Simulation summary

HSE06 hybrid DFT run on TiCo3 in Fm-3m, No. 225 (remark: doubtful) finished: density of electronic states g(E) within roughly 0.2 eV on either side of the Fermi level = 0.426 states/eV per atom, spin polarisation in the vicinity of the Fermi level = -19.48 %, largest atomic spin magnetic moment = 2.075 Bohr magnetons
r2SCAN meta-GGA run on MnFe8Pt2Pd in Amm2, +2.25% shear strain between [001] and [010] (remark: not the ground state) finished: spin polarisation in the vicinity of the Fermi level = -58.32 %, largest atomic spin magnetic moment = 3.860 Bohr magnetons, energy difference ΔE with respect to the unstrained lattice = -8.254 meV/atom, τ = 0.453 GPa
HSE06 hybrid DFT run on Ti2NbNi3Cu3Al3 in Imm2, No. 44, at 10 GPa finished: volume per atom = 12.5 A^3/atom
HSE06+D3 run on C2H6N10S2 in P-1, No. 2, +1% biaxial strain in the (001) plane finished: volume per atom = 10.8 A^3/atom
HISS run on YScTi2V2Ir4 in C222, No. 21, -4.5% biaxial strain in the (001) plane finished: calculated electronic band gap = 0.00 eV
DFT (PBEsol) run on Ta4VW5 in P4/mmm, No. 123 finished: calculated electronic band gap = 0.00 eV
PET-OMat-S (machine-learned potential) run on LaSrZn2Sn2 in P-3m1, No. 164 finished: stiffness matrix element C44 = 28.11 GPa, Poisson's ratio (Hill) = 0.216, aggregate compressional wave velocity VP = 3.764 km s⁻¹, polycrystalline shear wave velocity = 2.264 km s⁻¹, elastic Debye temperature θD = 246.1 K
DFT (PBEsol) run on Ga5AlP4As2 in Cm finished: formation enthalpy = -0.39 eV/atom
Tersoff (force field) run on ZnO in R3m, No. 160 finished: volume per atom = 11.8 A^3/atom; vs experiment: ZnO (P63mc): volume 11.80 Å³/atom (diffraction)
r²SCAN+rVV10 run on V4GaPb in P4/mmm, No. 123 finished: density of electronic states g(E) within roughly 0.2 eV on either side of the Fermi level = 0.593 states/eV per atom
AM05+U run on K2NiPbO4 in P2/m, no spin (remark: doubtful: it includes the strain energy of another functional's geometry) finished: energy with respect to the ferromagnetically initialized state = 1730 meV per Ni atom
r2SCAN meta-GGA run on Ba3Mg6Pt3Ag2Au in Fmm2, -1.5% biaxial strain in the (010) plane finished: volume per atom = 24.0 A^3/atom